| compound | symmetry | case | observed | theory | volume [Å³/atom] |
|---|---|---|---|---|---|
| Ni3Si2 | P-6m2 | - | - | LAK | 12 |
| CoNi3 | R-3m | +1.5% biaxial strain in the (0001) plane | - | DFT (PBEsol) | 11 |
| LiIn | R-3m | - | LiIn (Fd-3m): volume = 19.53 Å³/atom (diffraction) | DFT (PBEsol) | 21 |
| ordered Ta0.25Nb0.75O2 | C2/m | under 15 GPa pressure | - | DFT (PBEsol) | 11 |
| NiCr2P2O10 | P21/c | - | - | PBE+U | 11 |
| FeNi2Sn3 | Cmmm | - | - | MACE-MPA-0 (machine-learned potential) | 18 |
| GaAlO3 | R32 | ordered R32 structure with 12% unlike-atom pairs | - | DFT (PBEsol) | 9 |
| dinickel germanide | P63/mmc | - | - | DFT (r2SCAN) | 12 |
| CaAl2Si2 | P-3m1 | under biaxial strain of +3% in the (0001) plane | unstrained CaAl2Si2 (P-3m1): volume = 21.11 Å³/atom (diffraction) | PBEsol+D3 | 21 |
| MgO2 | Pa-3 | - | - | LAK | 9 |
| rock-salt titanium nitride | - | under biaxial strain of +1.2% in the (001) plane | unstrained TiN (Fm-3m): volume = 9.51 Å³/atom (diffraction) | DFT (PBE) | 10 |
| Al2PSb | R3m | -1% biaxial strain in the (0001) plane | - | DFT (PBE) | 25 |
| Ba2ZrTiO6 | P4/mmm | - | - | DFT (PBEsol) | 14 |
| ordered As2S1.5Te1.5 | R3m | - | - | MACE-MPA-0+D3(BJ) (machine-learned potential) | 25 |
| ScTaV2Re2 | Imm2 | - | - | CHGNet 0.3.0 (machine-learned potential) | 16 |
| CuAsSe2 | R3m | - | - | AM05 | 24 |
| ordered Ta0.5Nb0.5C | R-3m | - | - | DFT (r2SCAN) | 11 |
| TiV3O8 | Immm | - | - | DFT (PBE) | 10 |
| Zn3As2 | Pn-3m | at 1.5 GPa | Zn3As2 (Pn-3m) at ambient pressure: volume = 19.61 Å³/atom (diffraction) | DFT (PBEsol) | 19 |
| In3AlP4 | R3m | - | - | PET-OMAD-S+D3(BJ) (machine-learned potential) | 23 |
| ordered NaMg0.5Cd0.5 | P63/mmc | - | - | PET-MAD-S 1.6 (machine-learned potential) | 28 |
| ordered In0.5Al0.5N | P3m1 | under 20 GPa pressure | - | PBE+D3(BJ) | 12 |
| GeSi2N4 | P21/m | under biaxial strain of +1.6% in the (001) plane | - | GFN1-xTB (tight binding) | 12 |
| BiAsSb6Se12 | Pm | under biaxial strain of +1% in the (001) plane | - | PET-OMAD-S+D3(BJ) (machine-learned potential) | 25 |